rock-salt titanium nitride, compare: elements
functional: DFT-PBEsol
volume in PBEsol: 9.29 Å³ per atom
formation energy in PBEsol: -1.920 eV per atom
experimental value: volume = 9.49 Å³/atom (diffraction), formation enthalpy = -338 kJ/mol (cubic, 298 K)

YCoGa in Pnma, compare: mixture
functional: DFT-PBEsol
volume in PBEsol: 17.05 Å³ per atom
formation energy in PBEsol: -0.525 eV per atom
largest moment on an atom in PBEsol: 0.00 μB

LiSiBO<sub>4</sub> in I-4, compare: elements
functional: DFT-PBEsol
volume in PBEsol: 9.46 Å³ per atom
formation energy in PBEsol: -2.647 eV per atom
experimental value: volume = 9.29 Å³/atom (diffraction)